First-principles data

r2SCAN meta-GGA gives a neutral tellurium monovacancy in PbTe2 [Pa-3] (24-atom supercell) an average outward relaxation of the first-neighbor shell around the defect of -0.439 Å and a largest displacement magnitude among host-lattice atoms of 0.439 Å.

r2SCAN meta-GGA gives KRhS2 [C2/m] a compression modulus of 72 GPa.

SCAN gives the (10-11) surface of GeSi5 [R32] (11.1 Å film, hydrogen-capped) a VBM depth below vacuum of 4.86 eV.

DFT (PBEsol) gives Zn2PtTa [P4mm] a DOS within ~0.4 eV of E_F of 0.364 states/eV per atom.

HSE06 hybrid DFT gives the (100) surface of In6GaSn2 [C2/m] (6.2 Å film) a calculated electronic band gap of 0.00 eV.

r²SCAN+rVV10 gives a substitutional gallium atom in silicon [Ia-3] (1 in every 64 substituted) (remark: doubtful) a total spin moment per cell of 0.426 μ_B and a highest spin moment of any atom of 0.050 μ_B.

r²SCAN+SOC gives the (001) surface of IrPt [I41/amd] (7.8 Å film) (remark: doubtful: it includes the strain energy of another functional's geometry) a surface energy σ of 2.51 J/m².

DFT-LDA predicts that CuNb2CS2 [P3m1] has a DOS within ~0.2 eV of E_F of 0.278 states/eV per atom.

HSE06 hybrid DFT predicts that the (100) face of BiMnS2Br [C2/m] (slab thickness = 6.2 Å) (remark: not the ground state) has a magnetization M of 1.00 Bohr magnetons per atom.

DFT (PBEsol) predicts that InLaO [P4/nmm] has an average volume per atom of 23.1 Å^3/atom.

r2SCAN meta-GGA predicts that magnetite (Fe3O4) [Fd-3m] has a lattice parameter along the a axis of 8.451 Å. Experiment gives Fe3O4 (Fd-3m) a = 8.394 Å (inverse spinel).

BEEF-vdW predicts that the (010) face of Ti3C2O [C2/m] (slab thickness = 9.1 Å) (remark: doubtful: it includes the strain energy of another functional's geometry) has a surface energy σ of 2.44 J/m².

r2SCAN meta-GGA predicts that nickel replacing ruthenium (next to 3 Ir and 9 Ru) in IrRu3 [P-6m2] (1 in every 27 substituted) has a lattice parameter along the a axis of 2.707 Å, a lattice constant c of 8.572 Å, an average distance from the impurity site to the 12 nearest atoms of 2.679 Å and a volumetric strain based on volume per atom of -0.454 %.

DFT-LDA gives the (11-20) surface of Cd3HgTe4 [P3m1] (11.5 Å film) a CBM depth below vacuum of 4.42 eV.

DFT (PBEsol) predicts that the (11-20) surface of In2Ga2STe3 [R3m] (8.3 Å film) has a surface energy σ of 0.26 J/m².

HSEsol predicts that a neutral antimony monovacancy (site 2 of 2) in Sn3In3Au4Sb2 [Cm] (36-atom supercell) has a DOS within ~0.4 eV of E_F of 0.339 states/eV per atom.

r2SCAN meta-GGA predicts that platinum replacing copper in wurtz-stannite Cu2MgSiS4 (12.5% Pt doping) has a lattice parameter along the a axis of 7.496 Å, a b lattice parameter of 6.483 Å, a lattice constant c of 6.189 Å, an average distance from the impurity site to the 4 nearest atoms of 2.493 Å and a volumetric strain based on volume per atom of 0.842 %.

r2SCAN meta-GGA gives wurtzite magnesium selenide [P63mc] a lattice parameter along the a axis of 4.222 Å and a lattice constant c of 6.813 Å. Experiment gives it a = 4.145, c = 6.723 Å (hexagonal).

PET-OMat-S (machine-learned potential) predicts that Cu2Au5CoSc8 [I4/mmm] has a transverse sound velocity v_t of the polycrystalline aggregate of 1.903 km s⁻¹ and a Θ_D (elastic) of 240.6 K.

r2SCAN meta-GGA predicts that a neutral molybdenum antisite on the copper site in Al2CuMo5 [P-4m2] (32-atom supercell, referenced to the pure elements) has an E_form of -1.61 eV.

HSE06 hybrid DFT predicts that Te substituting for Sn in pyrite-type SnO2 [Pa-3] (1 in 8) has a substitutional energy of 3.19 eV.

DFT (PBEsol) predicts that Zn2CuAg [I-4m2] has a lowest ω_opt(Γ) (< 0 if imaginary) of 83.20 cm^-1.

DFT (PBEsol) gives Hg3Mg2Te4Se [I-4m2] an average volume per atom of 32.5 Å^3/atom.

r2SCAN meta-GGA predicts that AuPd14Zr [P4/mmm] has a lattice parameter along the a axis of 5.590 Å and a lattice constant c of 7.862 Å.